Simulation summary

crystal & space group & case & method & remark & top optical phonon [cm-1] & measured \\
\hline
Ti$_2$Cd & I4/mmm, No. 139 & - & MACE-MPA-0 (machine-learned potential) & without LO-TO splitting & 265 & - \\
In$_3$P$_2$Sb & Imm2, No. 44 & - & PET-OMat-S (machine-learned potential) & without LO-TO splitting & 300 & In3P2Sb (alloy, F-43m): highest zone-centre phonon 295 cm⁻¹ (film, room-temperature Raman scattering) \\
ε-TiH$_2$ & I4/mmm, No. 139 & - & PET-OMAD-S (machine-learned potential) & without LO-TO splitting & 1335 & - \\
NaPb & P4/mmm, No. 123 & - & PET-OMAD-S (machine-learned potential) & without LO-TO splitting & 155 & - \\
B2 TaMo & - & - & revPBE & without LO-TO splitting & 218 & - \\
MoP & I4$_1$md, No. 109 & on the lattice of TaP & PET-OMAD-S (machine-learned potential) & without LO-TO splitting & 368 & unstrained MoP (P-6m2): highest zone-centre phonon 409 cm⁻¹ (single crystal, Raman at room temperature) \\
Ni$_2$AgSn & Fm$\bar{3}$m, No. 225 & - & PET-OMat-S (machine-learned potential) & without LO-TO splitting & 198 & - \\
B1 RbCl & - & at 0.5 GPa & PET-OMAD-S (machine-learned potential) & without LO-TO splitting & 120 & RbCl (Fm-3m): highest zone-centre phonon 118 cm⁻¹ (film, far-infrared transmission) \\
TaP & I4$_1$md, No. 109 & at 2 GPa & PET-OMAD-S (machine-learned potential) & without LO-TO splitting & 400 & TaP (I41md) at ambient pressure: highest zone-centre phonon 411 cm⁻¹ (single crystal, Raman at room temperature) \\
B27 TiSi & - & - & PBEsol & without LO-TO splitting & 465 & - \\
TiVB$_2$ & P4/mmm, No. 123 & - & PBEsol & without LO-TO splitting & 691 & - \\
B$_2$AsSb & P$\bar{4}$m2, No. 115 & +3.6% biaxial strain in the (001) plane, other dimensions held & PBEsol & without LO-TO splitting & 619 & - \\
fluorite-type CoSi$_2$ & - & - & r2SCAN & without LO-TO splitting & 348 & - \\
TiHfCN & P4/mmm, No. 123 & - & PBEsol & without LO-TO splitting & 650 & - \\
hcp Cd & P63/mmc & +1.5% shear strain between [0001] and [11-20] & r2SCAN & without LO-TO splitting & 91 & - \\
WNbCSi & Pmm2, No. 25 & - & PBEsol & without LO-TO splitting & 659 & - \\
LiMg & P-6m2 & - & PBE & without LO-TO splitting & 308 & - \\
ScGaAl$_2$N$_4$ & P$\bar{4}$2m, No. 111 & +3.6% biaxial strain in the (001) plane & PBE & without LO-TO splitting & 676 & - \\
PtRh & P$\bar{3}$m1, No. 164 & - & r2SCAN & without LO-TO splitting & 223 & - \\
Hf2CO & P-3m1 & - & SevenNet-0 (machine-learned potential) & without LO-TO splitting & 519 & - \\
L12 Ni$_3$Ge & Pm$\bar{3}$m, No. 221 & - & PET-OMAD-S (machine-learned potential) & without LO-TO splitting & 293 & - \\
AgAl & P-3m1 & - & PBEsol & without LO-TO splitting & 318 & - \\
TaWGe$_4$ & P4/mmm, No. 123 & - & PBEsol & without LO-TO splitting & 255 & - \\
Ni$_3$O & P6$_3$22, No. 182 & - & PBEsol & without LO-TO splitting & 427 & - \\
In2GaP3 & I-4m2 & - & PET-OMAD-S (machine-learned potential) & without LO-TO splitting & 335 & - \\
β-NaN$_3$ & - & started as R-3m & PET-OMat-S (machine-learned potential) & without LO-TO splitting & 2235 & - \\
TaCuNiAl & P4mm, No. 99 & - & SevenNet-0 (machine-learned potential) & doubtful: it relaxed to a cell whose proportions differ from the given one's by over 8%; without LO-TO splitting & 314 & - \\
InAuCuSn & P3m1 & - & r2SCAN & without LO-TO splitting & 202 & - \\
WMoC & I$\bar{4}$m2, No. 119 & - & PET-OMAD-S (machine-learned potential) & without LO-TO splitting & 742 & - \\
full-Heusler LuPd$_2$Sn & - & - & PET-OMAD-S (machine-learned potential) & without LO-TO splitting & 131 & - \\
D022 TaAl$_3$ & - & -3.6% biaxial strain in the (110) plane & PBEsol & without LO-TO splitting & 428 & - \\
defect chalcopyrite ZnGa$_2$Te$_4$ & I$\bar{4}$, No. 82 & - & PBEsol & without LO-TO splitting & 214 & - \\